Calculated properties

According to r2SCAN meta-GGA, YCuO3 (R-3c, no. 167) has a calculated band gap Eg of 0.72 eV. At the HSE06 hybrid DFT level, CuNbS3 (Pnma, no. 62) shows a calculated band gap Eg of 0.98 eV. At the r2SCAN meta-GGA level, EuB2O3F2 (P321, no. 150) shows a calculated band gap Eg of 2.83 eV. At the HSE06 hybrid DFT level, Cs2PdBiAs (P21/m, no. 11) shows a calculated band gap Eg of 1.26 eV. According to r2SCAN+U, Cs3NiCl5 (Cmcm, no. 63) has a calculated band gap Eg of 3.03 eV. At the r2SCAN meta-GGA level, KIr4Ge2 (Cmmm, no. 65) (spin polarization neglected) shows a calculated band gap Eg of 0.00 eV. According to HSE06 hybrid DFT, Sb3AsO6 (P-1, no. 2) has a calculated band gap Eg of 4.23 eV. At the r2SCAN0 level, rubidium hexafluorostannate (Rb2SnF6) (P-3m1, no. 164) shows a calculated band gap Eg of 9.50 eV. At the GW (G0W0 from r2SCAN) level, cubic zinc selenide shows a calculated band gap Eg of 2.83 eV. In the lab, it shows a band gap of 2.7 eV (zincblende, 298 K). According to HSE06 hybrid DFT, bismuth oxyfluoride (BiOF) (P31m, no. 157) has a calculated band gap Eg of 2.60 eV. In experiments on BiOF (P4/nmm), the band gap is 3.4 eV. At the DFT (PBE) level, antiperovskite La3AlN (Pm-3m, no. 221) shows a calculated band gap Eg of 0.00 eV. According to DFT (PBE), LiBa (Cmcm, no. 63) has a calculated band gap Eg of 0.00 eV. At the r2SCANh level, Li3CuO3 (P42/mnm, no. 136) shows a calculated band gap Eg of 2.64 eV. Experimentally, Li3CuO3 (phase not stated) has a band gap of 0.88 eV (298 K, n-type). According to HSE06 hybrid DFT, Ba10Tb6O15I8 (Pmmm, no. 47) (remark: 4f levels left out) has a calculated band gap Eg of 4.10 eV. According to r2SCAN+D4, dichlorine tetroxide (Cl2O4) (P21, no. 4) has a calculated band gap Eg of 3.43 eV. At the DFT (PBE) level, Li3Sn (R-3m, no. 166) shows a calculated band gap Eg of 0.00 eV. At the HSE06 hybrid DFT level, palladium(II) nitrate (Pd(NO3)2) (P21/c, no. 14) shows a calculated band gap Eg of 3.54 eV. At the HSE06 hybrid DFT level, Ba3Bi2 (P-3m1, no. 164) shows a calculated band gap Eg of 0.66 eV. At the DFT (PBE) level, MgZn2P2 (P-3m1) shows a calculated band gap Eg of 0.48 eV. According to r2SCANh, monoclinic indium niobate has a calculated band gap Eg of 4.67 eV. At the DD-RSH-CAM with spin-orbit coupling level, Sr2InTaO6 (I4/m) shows a calculated band gap Eg of 7.26 eV. Measurements on Sr2InTaO6 (P21/c) find a band gap of 3.84 eV (powder, diffuse reflectance). According to r2SCAN meta-GGA, RbB2O3F (P3, no. 143) has a calculated band gap Eg of 5.76 eV. According to HSE06 hybrid DFT, paralaurionite (lead hydroxychloride) has a calculated band gap Eg of 3.78 eV. According to r2SCAN meta-GGA, Na3MgNbO5 (C2/c, no. 15) has a calculated band gap Eg of 4.23 eV.